DFT results

When Sr2CdH6 [P-3m1] is calculated with DFT-LDA, the mean electron mass is 0.33 m_e.
When CdS₄TiTl₂ [I-42m] is calculated with DFT (PBEsol), the mean electron mass is 0.32 m_e.
When B₂FeMo₂ [P4/mbm] is calculated with r²SCAN+rVV10, the volume is 10.4 Å³/atom. Experiment gives it a volume of 10.60 Å³/atom (diffraction).
We ran DFT (PBEsol) on Co2Ni9As [P4/mmm] (-2.4% biaxial strain in the (001) plane, other dimensions held) and found that its calculated band gap is 0.00 eV.
We ran DFT (PBEsol) on UIr2Ge2 [I4/mmm] (remark: not the ground state) and found that its lattice constant a is 4.063 Å, its lattice constant c is 10.33 Å, its density is 14.94 g/cm³, its mean distance to the nearest neighbour is 2.571 Å, its shortest distance from Ge to its first shell of neighbours is 2.417 Å and its longest distance from Ge to its first shell of neighbours is 2.453 Å.
We ran r²SCAN+rVV10 on F₂NiSSe₅ [P1] and found that its energy of formation is -0.57 eV/atom.
We ran HSE06 hybrid DFT on Mo5Ge3 [I4/mcm] (-0.75% uniaxial strain along [001]) and found that its calculated band gap is 0.00 eV. In the lab, unstrained Mo5Ge3 (I4/mcm) shows a band gap of 0 eV (metallic, no gap).
We ran DFT (PBEsol) on Mg₃Nb₆O₁₁ [P-3m1] (+0.75% isotropic strain within the (10-10) plane) (remark: doubtful: the gap is so narrow that the bands may be crossed or inverted) and found that its calculated band gap is 0.12 eV.
When Ag₂Al₃CoMo₂ [P4mm] is calculated with PET-OMat-S (machine-learned potential), the shear modulus (Hill average) is 55.07 GPa, the Young's modulus (Hill average) is 145.6 GPa, the elastic constant C11 is 183.6 GPa, the elastic constant C12 is 146.1 GPa, the elastic constant C13 is 95.42 GPa and the elastic constant C33 is 189.9 GPa.
When Al₂Cu₃RhTi₂ [P3m1] is calculated with PET-OMat-S (machine-learned potential) (remark: without LO-TO splitting), the top optical phonon is 353 cm-1.
When Al₃CoW₂ [R-3m] (+3% isotropic strain within the (0001) plane) is calculated with EAM (force field) (remark: doubtful: it relaxed to a cell whose proportions differ from the given one's by over 8%), the energy relative to the unstrained cell is 21.32 meV/atom and the mean in-plane stress, positive in tension is 7.287 GPa.
When Nb₇Sn [I4/mmm] is calculated with DFT (PBEsol), the volume is 17.9 Å³/atom.